Computed values

In the lab, Ga3Te2Se (alloy, C2/m) shows a band gap of 1.78 eV (nanostructure, room-temperature photoluminescence).
Task: estimate the HSE06@PBE result for Ga<sub>3</sub>Te<sub>2</sub>Se (C2/m, No. 12).
Answer: computed band-gap energy 1.52 eV